MACE-MPA-0 (machine-learned potential) gives ScAl2Ga2N5 (I-4m2) (Imm2 order with 0% unlike pairs) an energy relative to the Imm2 order with 40% unlike pairs of -2.274 meV/atom.
r²SCAN gives TaOF$_2$ (P4/mmm) a density of 6.095 g/cm³, a mean distance to the nearest neighbour of 1.983 Å, a lattice constant a of 4.074 Å, a lattice constant c of 3.857 Å and a mean distance from the Ta site to its 6 nearest neighbours of 2.001 Å.
EAM (force field) gives Pd$_2$Ag$_3$Ti$_3$ (R$\bar{3}$m) a volume of 17 Å³ per atom.
HSE gives Ir$_3$Ru$_3$ZrHf$_2$Sc$_3$ (Imm2) ((010)-plane biaxial strain: -1.5%) a density of states within about 0.4 eV of the Fermi level of 0.173 states/eV per atom.
GGA-PBEsol gives CrMnBa$_2$O$_6$ (Fm$\bar{3}$m) (10 GPa) a density of states within about 0.2 eV of the Fermi level of 0.764 states/eV per atom, a spin polarisation near the Fermi level of 73.40 % and a largest spin moment on one atom of 2.522 μB.
r²SCAN predicts that Pb$_6$S$_2$SeTe$_3$ (C2/m) ((001)-plane biaxial strain: -0.75%) has a longest distance from Pb to its first shell of neighbours of 3.251 Å and a strain normal to the (001) plane of 0.775 %.
BLYP predicts that AgCa$_2$ (Pnma) (remark: doubtful: it includes the strain energy of another functional's geometry) has an energy relative to the I4/mcm structure of 34.17 meV/atom.
PET-MAD-S 1.6 (machine-learned potential) predicts that Pb$_3$GeSe$_4$ (C2/m) (remark: doubtful: it includes the strain energy of another functional's geometry) has an energy relative to the Pm order of -3.357 meV/atom.
HSE predicts that CaMg5Se6 (C2/m) (+0.8% biaxial strain in the (100) plane) has a lattice constant a of 6.766 Å, a lattice constant b of 11.86 Å, a lattice constant c of 6.839 Å, a density of 4.083 g/cm³, a mean distance to the nearest neighbour of 2.711 Å and a shortest distance from Se to its first shell of neighbours of 2.667 Å.
r²SCAN predicts that GaAlN2 (Cm) (+1.5% biaxial strain in the (100) plane) has a computed smallest direct gap of 3.216 eV.
r2SCAN+D3(BJ) gives C$_3$H$_6$N$_6$O$_5$ (P2$_1$/c) (1.5 GPa) a lattice constant a of 9.861 Å, a lattice constant c of 9.934 Å, a density of 1.931 g/cm³, a mean distance to the nearest neighbour of 1.178 Å, a shortest distance from N to its first shell of neighbours of 1.009 Å and a longest distance from N to its first shell of neighbours of 1.386 Å. When C3H6N6O5 (P21/c) is measured, a = 10.165, b = 7.812, c = 9.959 Å (173 K, X-ray diffraction, on the paper's own axes).
DD-r2SCANH predicts that ScSbSe$_3$ (P2$_1$/m) (+1.6% equibiaxial strain in (001), other strain components zero) has a computed band gap of 1.3 eV.
PET-MAD-S 1.6 (machine-learned potential) predicts that GaPbInF$_6$ (P312) has an elastic constant C11 of 52.20 GPa, an elastic constant C12 of 68.85 GPa, an elastic constant C13 of 20.33 GPa, an elastic constant C33 of 20.86 GPa and an elastic constant C44 of 6.46 GPa.
r2SCANh predicts that PtSnS$_4$ (P$\bar{4}$m2) (ε_[001] = +3%, uniaxial) has a computed smallest direct gap of 2.416 eV.
HSE06+BSE predicts that C$_3$H$_6$O (P2$_1$/c) (1.5 GPa) has a binding energy of the lowest direct exciton of 3.099 eV and an energy of the lowest bright exciton of 4.017 eV.
r²SCAN predicts that Sn$_2$CdPb$_2$S$_5$ (R$\bar{3}$m) has a volume of 25 Å³ per atom.
rev-vdW-DF2 gives Hf2Ti2SSe7 (P3m1) a density of states within about 0.4 eV of the Fermi level of 0.271 states/eV per atom.
r2SCAN+D3(BJ)-ATM+SOC gives GaZr$_6$P$_2$ (P$\bar{6}$2m) ((0001)-plane biaxial strain: +1.5%) a density of states within about 0.2 eV of the Fermi level of 0.295 states/eV per atom, an energy relative to the unstrained cell of 6.627 meV/atom and a mean in-plane stress, positive in tension of 3.695 GPa.
MACE-MPA-0 (machine-learned potential) gives ZrHf$_2$O (Cc) a volume of 18 Å³ per atom.
EAM (force field) gives Al$_5$TaTi$_4$ (P4/mmm) (remark: doubtful: it relaxed to a cell whose proportions differ from the given one's by over 8%) an elastic constant C11 of 167.0 GPa, an elastic constant C12 of 38.25 GPa, an elastic constant C13 of 60.91 GPa, an elastic constant C33 of 84.52 GPa and an elastic constant C44 of 27.06 GPa.
HSE gives SiC (P3m1) (ε_[1$\bar{1}$00] = -2%, uniaxial) an onset of strong absorption (10 per μm) of 5.708 eV, a reflectance at 589 nm of 18.36 %, a refractive index at 589 nm of 2.499, an extinction coefficient at 589 nm of 0.000, a refractive index at 193 nm of 3.586 and an extinction coefficient at 193 nm of 0.517. When unstrained SiC (phase not stated) is measured, the refractive index is 2.654.
rev-vdW-DF2 predicts that GaIn$_3$Se$_3$S (R3m) (remark: doubtful: the gap is so narrow that the bands may be inverted) has a hole mass (harmonic mean over directions) of 0.096 m_e.
GGA-PBEsol gives RbTiBr3 (P63/mmc) a density of states within about 0.2 eV of the Fermi level of 0.540 states/eV per atom, a spin polarisation near the Fermi level of 77.54 % and a largest spin moment on one atom of 1.041 μB.
PET-MAD-S 1.6 (machine-learned potential) predicts that NbSrNO$_2$ (P4mm) has a shear modulus (Hill average) of 60.76 GPa, a Young's modulus (Hill average) of 152.7 GPa, an energy relative to the Ima2 structure of 8.190 meV/atom, a Poisson's ratio (Hill average) of 0.257, a longitudinal speed of sound in a polycrystal of 5.851 km/s and a transverse speed of sound in a polycrystal of 3.347 km/s.
r²SCAN gives Pt4GeTe5 (R-3m) a volume of 22 Å³ per atom.
r²SCAN predicts that Ti4CdC2As (P-6m2) has a density of 5.899 g/cm³, a mean distance to the nearest neighbour of 2.311 Å, a lattice constant a of 3.145 Å, a lattice constant c of 13.24 Å and a mean distance from the Ti site to its 3 nearest neighbours of 2.139 Å.
PET-MAD-S 1.6 (machine-learned potential) gives a sheet of ReMoS$_4$ (under an in-plane biaxial strain of +4.5%) an energy relative to the unstrained cell of 55.93 meV/atom and a mean in-plane stress, positive in tension of 6.660 N/m.
TASK gives AlAgGeS$_4$ (I$\bar{4}$) an onset of strong absorption (10 per μm) of 3.423 eV, a reflectance at 589 nm of 16.37 %, a refractive index at 589 nm of 2.359, an extinction coefficient at 589 nm of 0.000, a refractive index at 193 nm of 2.614 and an extinction coefficient at 193 nm of 1.441.
GGA-PBEsol predicts that Sc$_2$SbSe (R$\bar{3}$m) (-3.6% equibiaxial strain in (11$\bar{2}$0), other strain components zero) has a computed band gap of 0.0 eV.
PBEsol+SOC gives CoTi3Cu4 (P4mm) (on the lattice of CoNi3Cu4) a computed band gap of 0.0 eV.
PET-MAD-S 1.6 (machine-learned potential) predicts that CsCl-type BiTh has an energy of formation of -0.7 eV per atom.
r2SCAN+D3(BJ) gives C$_6$H$_4$S$_4$ (P2$_1$/c) (6 GPa) a hole mass (harmonic mean over directions) of 1.368 m_e.